Calculated properties

Y<sub>5</sub>Mo<sub>2</sub>S<sub>12</sub> [No. 12] / r2SCAN / a-axis lattice constant 14.85 Å / b 6.902 Å / lattice parameter c 8.854 Å / theoretical density 3.921 g/cm³ / average nearest-neighbour interatomic distance 2.549 Å / conventional unit cell angle β 107.7 degrees
scandium sesquiselenide [No. 148], Hf<sub>Sc</sub> defect (site 3 of 3), 1-in-16 replacement / r2SCAN (remark: doubtful: the k-mesh, or the interpolation on it, may be too coarse) / a-axis lattice constant 6.672 Å / lattice parameter c 19.14 Å / avg. dopant–NN distance (6 neighbors) 2.687 Å / change in cell volume per atom -0.326 %
TaWCo9Cu [R3m], Nb substituting for Ta, 1 in 4 / r2SCAN / a-axis lattice constant 5.073 Å / lattice parameter c 18.59 Å / avg. dopant–NN distance (12 neighbors) 2.559 Å / change in cell volume per atom 0.024 %
Mg3Cd3S4Te2 [P3m1] / r2SCAN / a-axis lattice constant 4.248 Å / lattice parameter c 20.93 Å
Al3As2Sb [Pmn21], Zn substituting for Al (next to 4 As), 8.33% Zn / r2SCAN / a-axis lattice constant 4.053 Å / b 12.45 Å / lattice parameter c 5.903 Å / avg. dopant–NN distance (4 neighbors) 2.478 Å / change in cell volume per atom -0.402 %
ordered Ga<sub>2.5</sub>Al<sub>1.5</sub>N<sub>3</sub>As [No. 156], S<sub>As</sub> defect (next to 4 Ga), 1-in-6 replacement / r2SCAN / a-axis lattice constant 3.268 Å / lattice parameter c 22.88 Å / avg. dopant–NN distance (4 neighbors) 2.475 Å / change in cell volume per atom -1.796 %
Ru<sub>5</sub>Rh<sub>2</sub>Al<sub>7</sub> [No. 10], Sn<sub>Al</sub> defect (site 3 of 4), 1-in-14 replacement / r2SCAN / a-axis lattice constant 6.706 Å / b 2.995 Å / lattice parameter c 9.480 Å / avg. dopant–NN distance (8 neighbors) 2.640 Å / change in cell volume per atom 1.774 %
hexagonal YGaO<sub>3</sub> [No. 185], Nb<sub>Ga</sub> defect, 1-in-6 replacement / HSE06 / a-axis lattice constant 6.195 Å / lattice parameter c 11.44 Å / avg. dopant–NN distance (5 neighbors) 1.934 Å / change in cell volume per atom 3.123 %
GaBN<sub>2</sub> [No. 156] / HSE06 / a-axis lattice constant 2.876 Å / lattice parameter c 4.767 Å / theoretical density 5.278 g/cm³ / average nearest-neighbour interatomic distance 1.649 Å / shortest interatomic distance d<sub>min</sub> 1.502 Å
La<sub>2</sub>CoRhO<sub>6</sub> [No. 148] / r2SCAN / a-axis lattice constant 5.624 Å / lattice parameter c 13.28 Å / theoretical density 7.339 g/cm³ / average nearest-neighbour interatomic distance 2.080 Å / shortest interatomic distance d<sub>min</sub> 2.001 Å
Ba<sub>3</sub>Hf<sub>2</sub>MoO<sub>9</sub> [No. 164] / r2SCAN / a-axis lattice constant 5.855 Å / lattice parameter c 7.170 Å
sulphotsumoite (Bi<sub>3</sub>Te<sub>2</sub>S), Zn<sub>Bi</sub> defect (next to 3 S), 1-in-18 replacement / r²SCAN+D3(BJ) / a-axis lattice constant 4.280 Å / lattice parameter c 23.98 Å / avg. dopant–NN distance (3 neighbors) 2.330 Å / change in cell volume per atom -1.233 %
Ti<sub>2</sub>Ta<sub>2</sub>C<sub>3</sub> [No. 12] / r2SCAN / a-axis lattice constant 10.37 Å / b 3.117 Å / lattice parameter c 5.326 Å / theoretical density 9.729 g/cm³ / average nearest-neighbour interatomic distance 2.128 Å / conventional unit cell angle β 101.7 degrees
Sr<sub>3</sub>SSe<sub>2</sub> [No. 164] / HSE06 / a-axis lattice constant 4.377 Å / lattice parameter c 10.73 Å
litharge (plumbous oxide) / r²SCAN+rVV10 / a-axis lattice constant 3.979 Å / lattice parameter c 5.011 Å; vs experiment: a = 3.99 Å (red, tetragonal, X-ray diffraction)
SnSiTe3 [P-1], Sb substituting for Te (site 2 of 3), 1 in 18 / PBEsol / a-axis lattice constant 4.162 Å / b 7.675 Å / lattice parameter c 10.38 Å / avg. dopant–NN distance (3 neighbors) 2.907 Å / change in cell volume per atom -1.178 %
CoNiSi [No. 62] / r2SCAN / a-axis lattice constant 4.924 Å / b 3.648 Å / lattice parameter c 6.991 Å; vs experiment: a = 4.964 Å (powder, Guinier X-ray diffraction, on the paper's own axes)
ordered HgS<sub>0.25</sub>Se<sub>0.5</sub>Te<sub>0.25</sub> [No. 25], Al<sub>Hg</sub> defect (next to 2 Se and 2 Te), 1-in-16 replacement / r2SCAN / a-axis lattice constant 4.398 Å / b 8.745 Å / lattice parameter c 6.211 Å / avg. dopant–NN distance (4 neighbors) 2.535 Å / change in cell volume per atom -0.347 %
FeAuZn [No. 129], Al<sub>Fe</sub> defect, 1-in-8 replacement / r2SCAN / a-axis lattice constant 3.033 Å / lattice parameter c 9.446 Å / avg. dopant–NN distance (9 neighbors) 2.632 Å / change in cell volume per atom 0.472 %
In4Al3As2Sb5 [Cm], Sn substituting for Al (next to 4 Sb), 1 in 9 / r2SCAN / a-axis lattice constant 7.713 Å / b 4.454 Å / lattice parameter c 25.54 Å / avg. dopant–NN distance (4 neighbors) 2.878 Å / change in cell volume per atom 1.387 %
AgSi2As3 [Cc] / r2SCAN / a-axis lattice constant 6.857 Å / b 12.05 Å / lattice parameter c 6.787 Å / theoretical density 4.839 g/cm³ / average nearest-neighbour interatomic distance 2.375 Å / conventional unit cell angle β 107.9 degrees
GST-124 [No. 160], Mn<sub>Sb</sub> defect (site 2 of 2), 1-in-8 replacement / r²SCAN+rVV10 / a-axis lattice constant 4.189 Å / lattice parameter c 42.51 Å / avg. dopant–NN distance (6 neighbors) 2.930 Å / change in cell volume per atom -2.421 %
AlSCl [No. 12], Te<sub>S</sub> defect, 1-in-12 replacement / r²SCAN+D3(BJ) / a-axis lattice constant 13.78 Å / b 3.672 Å / lattice parameter c 6.518 Å / avg. dopant–NN distance (3 neighbors) 2.610 Å / change in cell volume per atom 3.645 %
six-layer hexagonal barium ruthenium trioxide, Sr<sub>Ba</sub> defect (site 1 of 2), 1-in-6 replacement / r2SCAN / a-axis lattice constant 5.698 Å / lattice parameter c 13.94 Å / avg. dopant–NN distance (12 neighbors) 2.831 Å / change in cell volume per atom -1.053 %